Computed values

1. RbSnF3 [R3m, rhombohedral]: rev-vdW-DF2 calculated density 4.13 g/cc, signed distance to the hull of all other phases (positive above) 65 meV atom⁻¹
2. Mn2OCl2 [P-3m1]: r²SCAN E_form -1.6 eV per atom
3. CaCdPb [P-62m]: r²SCAN calculated density 7.18 g/cc, signed distance to the hull of all other phases (positive above) 8 meV atom⁻¹, crystal binding energy relative to isolated atoms 2.50 eV per atom, N(EF) 0.18 per eV per atom
4. Nb3Al2N [P4132, cubic]: r²SCAN calculated density 6.61 g/cc, signed distance to the hull of all other phases (positive above) -38 meV atom⁻¹, crystal binding energy relative to isolated atoms 6.01 eV per atom, N(EF) 0.33 per eV per atom; vs measured: density 6.61 g/cm³ (cubic, X-ray density from lattice parameter)
5. zinc-blende beryllium oxide: DD-r2SCANH calculated energy band gap 10.8 eV; vs measured: BeO (wurtzite, P63mc): band gap 10.6 eV
6. CsAu3S2 [P-3m1, trigonal]: r²SCAN calculated density 7.26 g/cc, signed distance to the hull of all other phases (positive above) -35 meV atom⁻¹, crystal binding energy relative to isolated atoms 3.38 eV per atom
7. Rb2MnCl6 [Fm-3m, cubic]: r²SCAN calculated density 3.00 g/cc, crystal binding energy relative to isolated atoms 3.14 eV per atom
8. Rb2Be2MnS4 [C2/c, monoclinic]: r²SCAN net magnetic moment μ 0.0 μB per atom
9. Ac6PtI10 [P-1, triclinic]: r2SCAN+rVV10 V/N 46 Å³ per atom
10. BaIn2Te4 [Cccm]: r2SCAN+rVV10 net magnetic moment μ 0.0 μB per atom
11. MgGe(BO3)2 [P-31c, trigonal]: HSE06 calculated smallest valence-to-conduction band separation at the same k-point 5.97 eV
12. Tl5Zn2F13 [Cmmm, orthorhombic]: PET-OMat, harmonic, on a structure that the potential relaxed and DFT didn't frequency of the softest zone-centre optic mode with a machine-learning interatomic potential (negative when imaginary) 24 cm⁻¹, maximum phonon frequency at Γ from a machine-learned interatomic potential (no NAC) 411 cm⁻¹, MLIP-predicted frequency of the softest cell-doubling mode (negative for an unstable mode) 10 cm⁻¹, highest phonon frequency from a machine-learned interatomic potential 453 cm⁻¹